DFT results

Tm5Pt2Te2 in Cmcm | HSE06 | heat of formation -1.30 eV per atom
Mn<sub>2</sub>VO<sub>5</sub> in Pnma | r2SCAN | mean linear thermal expansion coefficient at 300 K within the full quasi-harmonic approximation (r2SCAN) 5.2 10⁻⁶/K | degree of cancellation of the positive thermal expansivity contribution by negative-γ phonon modes at T = 300 K (r2SCAN meta-GGA) 15 %
BeGeAs2 in I-42d | Boltzmann equation in r2SCAN+rVV10 | wave-like tunneling fraction of the lattice thermal conductivity at 300 K from the Boltzmann transport equation with r2SCAN 0.29 % | ratio of κ<sub>L</sub> in the most conductive direction to that in the least conductive at 300 K (Boltzmann transport, r²SCAN) 1.04 | lattice thermal conductivity along the least conductive direction at 300 K (BTE, r2SCAN) 45.80 W/(m K) | r2SCAN BTE mode-averaged phonon linewidth normalized by frequency at 300 K 0.25 % | κ<sub>l</sub>,avg (300 K, phonon BTE, r2SCAN) 47.05 W/(m K) | mean phonon thermal conductivity κ<sub>ph</sub> at 300 K and 20 nm grain size calculated using r2SCAN with van der Waals corrections 5.763 W/(m K)
Al<sub>5</sub>Se<sub>8</sub> in F-43m, gap: HSE06, wavelength: 193, period: 100, width: 30, height: 300 | Meep, on r2SCAN+rVV10 | ER of the wire-grid polarizer (WGP) at 193 nm 53.5 dB | pass-axis transmittance of the wire grid at 193 nm 11 %
Mn<sub>3</sub>Pt<sub>12</sub>Ga in P4/mmm | PBEsol | average current spin polarisation with electron–phonon scattering alone 34 % | max. current spin polarization P<sub>max</sub> over all directions (e–ph scattering only) 35 % | magnitude of the mean spin polarization P of the phonon-limited conductivity 34 % | intrinsic (phonon-limited) resistivity along the easy transport direction at 300 K 17.38 μΩ cm
Li<sub>2</sub>CaBr<sub>4</sub> in Cmmm | r2SCAN | heat of formation -1.96 eV per atom
YPtSn in Pnma | r2SCAN | heat of formation -1.17 eV per atom
Y<sub>4</sub>Ir<sub>7</sub>Ge<sub>6</sub>(211) surface in Im-3m | r2SCAN | electron work function 3.88 eV
Pb(OH)Cl in C2/m | r2SCAN+rVV10 | heat of formation -1.33 eV per atom; vs measured: Pb(OH)Cl (laurionite, Pnma): formation enthalpy = -110.1 kcal/mol
kyawthuite (BiSbO4) in C2/c | r2SCAN | calculated density 8.29 g/cc | decomposition energy (negative if stable) -72 meV atom⁻¹ | cohesive energy per atom 4.18 eV per atom
Ca2BN in P21/c, temperature: 300 | Boltzmann equation in the hybrid HSE06 (remark: without scattering by electrons; metallic, and in good metals electrons carry most of the heat; the lattice part leaves out scattering by electrons, so may be too high) | average lattice thermal conductivity at 300 K (HSE06) 5.9 W/(m K) | lattice thermal conductivity along the least conductive direction at 300 K (BTE, HSE06) 4.11 W/(m K) | HSE06 Boltzmann-transport lattice thermal conductivity anisotropy (highest/lowest direction) at 300 K 2.17
SmZnSb<sub>2</sub> in C222<sub>1</sub> | Meep, on r2SCAN | ER of the wire-grid polarizer (WGP) at 365 nm 33.8 dB | pass-axis transmittance of the wire grid at 365 nm 65 %
ThP<sub>2</sub>S<sub>6</sub>(210) surface in P4<sub>2</sub>/m | r2SCAN+rVV10 | surface energy 0.44 J/m2
Ti<sub>4</sub>ZnN<sub>2</sub> in P6<sub>3</sub>/mmc | r2SCAN (remark: the magnetic order is undecided) | magnetic moment per atom 0.00 Bohr magnetons per atom
ferroelectric LiNbO<sub>3</sub> in R3c | an optimally tuned hybrid (PBE-based) | tuned short-range Fock exchange fraction α 23.1 % | spread of the WF selected for tuning 1.10 Å²
Fe<sub>3</sub>Pt<sub>13</sub> in Amm2 | r2SCAN | calculated density 18.80 g/cc | decomposition energy (negative if stable) 97 meV atom⁻¹ | cohesive energy per atom 5.64 eV per atom | DOS(E<sub>F</sub>) 0.78 per eV per atom
TiGaGe in Cmcm, (111) surface | r2SCAN | surface energy 1.39 J/m2
SrThV<sub>2</sub>O<sub>8</sub> in I-4m2 | HSE06 | calculated band gap 4.67 eV
Cu<sub>2</sub>GeTe<sub>2</sub>S in Imm2 | r2SCAN | calculated density 5.67 g/cc | decomposition energy (negative if stable) 57 meV atom⁻¹ | cohesive energy per atom 3.36 eV per atom | DOS(E<sub>F</sub>) 0.22 per eV per atom
Lu<sub>4</sub>MgGe<sub>4</sub>(100) surface in Pnma | r2SCAN | surface energy 1.07 J/m2
tetragonal perovskite SrHfO<sub>3</sub> | HSE06 | calculated direct gap E<sub>g</sub>^dir 5.78 eV; vs measured: SrHfO3 (Pnma): band gap = 6.1 eV (film, spectroscopic ellipsometry)
Ta2O5 in Pmmn | r2SCAN | mean atomic volume 13.8 A^3/atom; vs measured: Ta2O5 (Pmmm): volume = 12.73 Å³/atom (diffraction)
zircon (ZrSiO<sub>4</sub>) | r2SCANh | electronic dielectric constant 3.71 | frequency of the softest optical mode at the Brillouin-zone center 141 cm⁻¹ | wavenumber of the highest vibrational mode at the Brillouin zone center with TO–LO splitting 1116 cm⁻¹; vs measured: electronic permittivity = 3.84 (zircon, above 10^12 Hz)
NiPtSi2 in P21/m | r2SCAN | mean atomic volume 13.5 A^3/atom